We ran HSE06 on an isolated sheet of CrSCl (two layers, turned 180°, Cl over Cr) and found that its theoretical electronic band gap is 2.34 eV. We ran HSE06 on HgNi4Hf (#216) and found that its theoretical electronic band gap is 0.00 eV. When Cd2SeS (#156) (1 + 1 superlattice) is calculated with DD-RSH-CAM, the theoretical electronic band gap is 1.96 eV. In experiments on TaN (ε, hexagonal B35), the band gap is 0 eV (a metal, no gap). We ran r2SCAN on theta-TaN (P-6m2) and found that its theoretical electronic band gap is 0.00 eV. Experimentally, Cd0.5Ca0.5O (alloy, Fm-3m) has an optical gap of 2.83 eV. When CdCaO2 (#123) (1 + 1 superlattice) is calculated with HSE06, the theoretical electronic band gap is 1.79 eV. Measurements on PdTmSb (F-43m) find a band gap of 0.09 eV (single crystal, Arrhenius fit of resistivity). When half-Heusler PdTmSb is calculated with PBEsol+U (remark: doubtful: the run may have ended in a false, metastable or unconverged electronic or spin state), the theoretical electronic band gap is 0.00 eV. Measurements on GeS2 (phase not stated) find a band gap of 3.4 eV. When GeS2 (I-42d) is calculated with WC, the theoretical electronic band gap is 2.30 eV. We ran DD-r²SCANH on SrBaAt4 (#164) (2 + 2 superlattice) and found that its theoretical electronic band gap is 4.77 eV. When AgAlCl3I (P1) is calculated with HSE06, the theoretical electronic band gap is 4.66 eV. When TiZrMg2O6 (#146) (1 + 1 superlattice) is calculated with r²SCAN50, the theoretical electronic band gap is 8.92 eV. We ran r2SCAN on Cu2Ir2RuAgNb2 (#47) (2 + 2 superlattice) and found that its theoretical electronic band gap is 0.00 eV. We ran HSE06 on YSiGe (#191) (3 + 3 superlattice) and found that its theoretical electronic band gap is 0.00 eV. When SrAgBiS3 (P21/m) is calculated with HSE06, the theoretical electronic band gap is 1.90 eV. When ZrTiSSe3 (Cm) is calculated with r²SCAN+D3(BJ) (remark: doubtful: the gap is so narrow that the bands may be crossed or inverted), the theoretical electronic band gap is 0.07 eV. We ran HISS on a sheet of SnZnS2 and found that its theoretical electronic band gap is 1.67 eV. When Ga3Rh2Ir (#123) is calculated with PBEsol+DMFT, the theoretical electronic band gap is 0.00 eV. We ran PBEsol+DMFT on Fe4MnCoPt4Ni2 (P4mm) (1 + 1 superlattice) and found that its theoretical electronic band gap is 0.00 eV. When InScN2 (#113) (2 + 2 superlattice) is calculated with HSE06, the theoretical electronic band gap is 2.62 eV. When MgZnSi (P42/mmc) (1 + 1 superlattice) is calculated with MN12-SX, the theoretical electronic band gap is 0.00 eV. When LaYAu2O4 (P-3m1) (1 + 1 superlattice) is calculated with PBEsol, the theoretical electronic band gap is 2.61 eV. When Ta5VPdAu (Pm) (2 + 2 superlattice) is calculated with r2SCAN, the theoretical electronic band gap is 0.00 eV. When TbCsS2 (#166) is calculated with HSE06, the theoretical electronic band gap is 2.86 eV. When Sn4GaAlY4 (#59) (2 + 2 superlattice) is calculated with HSE06, the theoretical electronic band gap is 0.00 eV. We ran GLLB-SC on GeSeS (#7) (1 + 1 superlattice) and found that its theoretical electronic band gap is 3.08 eV. We ran HSE06 on HfNbSeSTe2 (P3m1) (2 + 2 superlattice) and found that its theoretical electronic band gap is 0.00 eV. As measured, GaN (P63mc) has a band gap of 3.44 eV (hexagonal, 298 K). When GaN is calculated with vdW-DF-cx, the theoretical electronic band gap is 1.78 eV. We ran r²SCAN+SOC on Pt2TiZrSi4 (#38) (1 + 1 superlattice) and found that its theoretical electronic band gap is 0.00 eV. When TiHfCl6 (#162) is calculated with HSE06+D3(BJ) (remark: doubtful), the theoretical electronic band gap is 1.56 eV. We ran PBE0 on NiIrVSi3 (#160) and found that its theoretical electronic band gap is 1.21 eV. When CoSi (#12) is calculated with HSE06, the theoretical electronic band gap is 0.00 eV. When BiAuCa (#186) is calculated with N12-SX, the theoretical electronic band gap is 0.00 eV. When InGaPSb (P2221) is calculated with HSE12, the theoretical electronic band gap is 0.74 eV.